Computed values

Task: estimate the r2SCAN+D4 result for LaNb3O6 (space group Immm, no. 71).
Answer: V/N 12.8 Å^3/atom

Task: estimate the r²SCAN result for half-Heusler TiNiPb.
Answer: V/N 18.0 Å^3/atom

Q: What does r²SCAN give for Ta2FePtSn2 (space group R3m, no. 160) (spin-unpolarized)?
A: The V/N is 18.8 Å^3/atom.

Task: estimate the r²SCAN result for TaRu3C (space group Pm-3m, no. 221).
Answer: V/N 13.1 Å^3/atom

Q: What does PBE give for Li2PdO3 (space group C2/m, no. 12)?
A: The V/N is 9.3 Å^3/atom.

Task: estimate the r2SCANh result for TlCrS2 (space group R-3m, no. 166).
Answer: V/N 20.8 Å^3/atom
Measurements on TlCrS2 (R3m) find a volume of 19.80 Å³/atom (diffraction).

Task: estimate the PBE result for CaSc2SnO6 (space group P-1, no. 2).
Answer: V/N 13.2 Å^3/atom

Task: estimate the HSE06 result for Ag2RuTaO6 (space group R-3).
Answer: V/N 11.6 Å^3/atom

Task: estimate the r2SCAN+rVV10 result for KTl4Te3 (space group I4/mcm, no. 140).
Answer: V/N 32.7 Å^3/atom

Q: What does r²SCAN give for RbIF8 (space group Amm2)?
A: The V/N is 15.4 Å^3/atom.

Task: estimate the r2SCAN+rVV10 result for PbLu2Se4 (space group I-4m2, no. 119).
Answer: V/N 27.6 Å^3/atom

Task: estimate the r2SCAN+rVV10 result for MgMnS2 (space group Imm2, no. 44).
Answer: V/N 17.3 Å^3/atom

Task: estimate the r²SCAN result for NaLaZn2Sn2 (space group P63/mmc, no. 194) (spin-unpolarized).
Answer: V/N 23.9 Å^3/atom

Q: What does r2SCAN+rVV10 give for Mg4S5O18 (space group P-1, no. 2)?
A: The V/N is 11.4 Å^3/atom.

Task: estimate the r²SCAN result for KFeO2 (space group Ima2, no. 46).
Answer: V/N 15.8 Å^3/atom
In the lab, KFeO2 (Pbca) shows a volume of 15.55 Å³/atom (diffraction).

Task: estimate the r2SCAN+rVV10 result for FeBr2F (space group P42/mmc, no. 131).
Answer: V/N 22.2 Å^3/atom